Simulation summary

| compound | space group | case | functional | result | experiment |
|---|---|---|---|---|---|
| MoAg | Cmmm | - | PBEsol | unit-cell edge length a 3.412 Å; lattice parameter b 4.009 Å; c-axis length 4.605 Å; mass density 10.74 g cm⁻³; mean nearest-neighbor separation 2.632 Å; shortest Ag–neighbor distance in the first coordination shell 2.632 Å | - |
| hexagonal Mn₃Sn | P6₃/mmc, no. 194 | - | PBEsol | unit-cell edge length a 5.366 Å; c-axis length 4.248 Å; mass density 8.889 g cm⁻³; mean nearest-neighbor separation 2.494 Å; shortest Sn–neighbor distance in the first coordination shell 2.687 Å; d_max from Sn to its first coordination shell 2.718 Å | - |
| schreibersite (Fe₃P) | - | +1% uniaxial strain along [001] | PBEsol | unit-cell edge length a 8.867 Å; c-axis length 4.357 Å; mass density 7.697 g cm⁻³; mean nearest-neighbor separation 2.235 Å; shortest Fe–neighbor distance in the first coordination shell 2.212 Å; d_max from Fe to its first coordination shell 2.905 Å | unstrained Fe3P (I-4): density = 7.132 g/cm³ (X-ray); unstrained Fe3P (body-centred tetragonal, I-4): a = 9.108, c = 4.455 Å (X-ray diffraction) |
| ordered Sn₀.₅Ge₀.₅S | - | 2D sheet, +0.75% uniaxial strain in its plane, at right angles to a shortest lattice vector | rev-vdW-DF2 | unit-cell edge length a 3.850 Å; lattice parameter b 4.345 Å; mean nearest-neighbor separation 2.500 Å; z_max − z_min of the atomic positions 8.262 Å; shortest Sn–neighbor distance in the first coordination shell 2.620 Å; d_max from Sn to its first coordination shell 2.671 Å | - |
| monoclinic Al₃Ga₂In₃P₈ | Cm, no. 8 | -1.5% biaxial strain in the (001) plane | r2SCAN | unit-cell edge length a 25.66 Å; lattice parameter b 3.914 Å; c-axis length 6.966 Å; mass density 3.873 g cm⁻³; mean nearest-neighbor separation 2.377 Å; shortest Al–neighbor distance in the first coordination shell 2.329 Å | - |
| monoclinic Al₅Ni | C2/m, no. 12 | - | r2SCAN | unit-cell edge length a 4.703 Å; lattice parameter b 8.291 Å; c-axis length 4.731 Å; mass density 3.703 g cm⁻³; mean nearest-neighbor separation 2.695 Å; conventional-cell β 109.7 deg | - |
| rhombohedral MgO₆Ti₂Zn | R3, no. 146 | - | PBE | unit-cell edge length a 5.109 Å; c-axis length 14.06 Å; mass density 4.411 g cm⁻³; mean nearest-neighbor separation 1.917 Å; shortest Zn–neighbor distance in the first coordination shell 2.044 Å; d_max from Zn to its first coordination shell 2.265 Å | - |
| tetragonal ordered Zr₀.₅Ti₀.₅O₂ | I-4m2, no. 119 | -1.2% uniaxial strain along [110] | PBEsol | unit-cell edge length a 3.868 Å; c-axis length 10.18 Å; mass density 4.430 g cm⁻³; mean nearest-neighbor separation 1.975 Å; shortest Ti–neighbor distance in the first coordination shell 1.964 Å; d_max from Ti to its first coordination shell 1.970 Å | unstrained Zr0.5Ti0.5O2 (orthorhombic, Pbcn): density = 5.15 g/cm³ (theoretical density from unit cell) |
| trigonal EuGeN₂ | P3m1, no. 156 | +1.2% uniaxial strain along [1-100] | PBEsol | unit-cell edge length a 3.501 Å; c-axis length 5.854 Å; mass density 6.804 g cm⁻³; mean nearest-neighbor separation 1.987 Å; shortest N–neighbor distance in the first coordination shell 1.810 Å; d_max from N to its first coordination shell 2.107 Å | - |
| HfZr3O8 | C222 | +2.25% biaxial strain in the (001) plane | PBE | unit-cell edge length a 5.825 Å; lattice parameter b 10.97 Å; c-axis length 5.536 Å; mass density 5.445 g cm⁻³; mean nearest-neighbor separation 2.084 Å; shortest Hf–neighbor distance in the first coordination shell 2.080 Å | - |
| BiSbTe₃ | - | 2D sheet | LDA | unit-cell edge length a 4.262 Å; mean nearest-neighbor separation 3.023 Å; z_max − z_min of the atomic positions 7.404 Å; shortest Bi–neighbor distance in the first coordination shell 3.019 Å; d_max from Bi to its first coordination shell 3.203 Å | - |
| trigonal In₂P₃Tl | P3m1, no. 156 | - | PBEsol | unit-cell edge length a 4.188 Å; c-axis length 10.26 Å; mass density 5.617 g cm⁻³; mean nearest-neighbor separation 2.554 Å; shortest P–neighbor distance in the first coordination shell 2.543 Å; d_max from P to its first coordination shell 2.598 Å | - |
| hexagonal HgKSb | P6₃/mmc, no. 194 | - | PBEsol | unit-cell edge length a 4.802 Å; mass density 5.968 g cm⁻³; mean nearest-neighbor separation 3.097 Å | a = 4.78, c = 10.22 Å (powder diffraction) |
| hexagonal MoTaTe₄ | P-6m2, no. 187 | - | rev-vdW-DF2 | unit-cell edge length a 3.606 Å; c-axis length 13.89 Å; mass density 8.357 g cm⁻³; mean nearest-neighbor separation 2.768 Å; shortest Te–neighbor distance in the first coordination shell 2.744 Å; d_max from Te to its first coordination shell 2.792 Å | - |
| monoclinic Ge₃Si₃VW₂ | Cm, no. 8 | - | PBEsol | unit-cell edge length a 12.54 Å; lattice parameter b 3.234 Å; c-axis length 7.983 Å; mass density 9.576 g cm⁻³; mean nearest-neighbor separation 2.587 Å; conventional-cell β 129.5 deg | - |
| rhombohedral Si₅WZr₄ | R-3m, no. 166 | at 6 GPa | r2SCAN | unit-cell edge length a 3.719 Å; c-axis length 45.10 Å; mass density 6.355 g cm⁻³; mean nearest-neighbor separation 2.605 Å; shortest Si–neighbor distance in the first coordination shell 2.483 Å; d_max from Si to its first coordination shell 2.662 Å | - |
| rutile O₂Ti | - | +1.2% biaxial strain in the (110) plane | PBE | unit-cell edge length a 4.664 Å; c-axis length 3.001 Å; mass density 4.064 g cm⁻³; mean nearest-neighbor separation 1.972 Å; shortest Ti–neighbor distance in the first coordination shell 1.965 Å; d_max from Ti to its first coordination shell 2.034 Å | unstrained O2Ti (P42/mnm): a = 4.59, c = 2.96 Å (powder, X-ray diffraction); unstrained O2Ti (rutile, P42/mnm): density = 4.26 g/cm³ (specific gravity) |
| Ge7Si3 | R3m | -1.5% biaxial strain in the (0001) plane | PBEsol | unit-cell edge length a 3.905 Å; c-axis length 48.87 Å; mass density 4.576 g cm⁻³; mean nearest-neighbor separation 2.400 Å; shortest Si–neighbor distance in the first coordination shell 2.376 Å; d_max from Si to its first coordination shell 2.408 Å | - |
| hexagonal MoS₄Ta | P-6m2, no. 187 | -1% biaxial strain in the (0001) plane | PBE+D3(BJ) | unit-cell edge length a 3.195 Å; c-axis length 12.03 Å; mass density 6.326 g cm⁻³; mean nearest-neighbor separation 2.427 Å; shortest Ta–neighbor distance in the first coordination shell 2.445 Å; d_max from Ta to its first coordination shell 2.445 Å | - |
| In4GaP3As2 | R3m | - | PBEsol | unit-cell edge length a 4.156 Å; c-axis length 51.03 Å; mass density 5.037 g cm⁻³; mean nearest-neighbor separation 2.522 Å; shortest As–neighbor distance in the first coordination shell 2.448 Å; d_max from As to its first coordination shell 2.625 Å | - |
| rhombohedral InO₄ScZn | R3m, no. 160 | - | PBEsol | unit-cell edge length a 3.401 Å; c-axis length 26.43 Å; mass density 5.443 g cm⁻³; mean nearest-neighbor separation 2.029 Å; shortest Zn–neighbor distance in the first coordination shell 1.970 Å; d_max from Zn to its first coordination shell 2.036 Å | - |
| cubic Ba₂O₆TiZr | Fm-3m, no. 225 | at 10 GPa | PBE | unit-cell edge length a 8.088 Å; mass density 6.399 g cm⁻³; mean nearest-neighbor separation 2.155 Å; shortest Ti–neighbor distance in the first coordination shell 1.964 Å; d_max from Ti to its first coordination shell 1.964 Å; relative volume variation -5.484 % | - |
| YLuGa2O6 | I-42m | - | PBE | unit-cell edge length a 5.400 Å; c-axis length 7.625 Å; mass density 7.458 g cm⁻³; mean nearest-neighbor separation 2.026 Å; shortest Ga–neighbor distance in the first coordination shell 1.906 Å; d_max from Ga to its first coordination shell 1.998 Å | - |
| cubic BCr₆Zn₆ | Fd-3m, no. 227 | - | PBE | unit-cell edge length a 11.17 Å | - |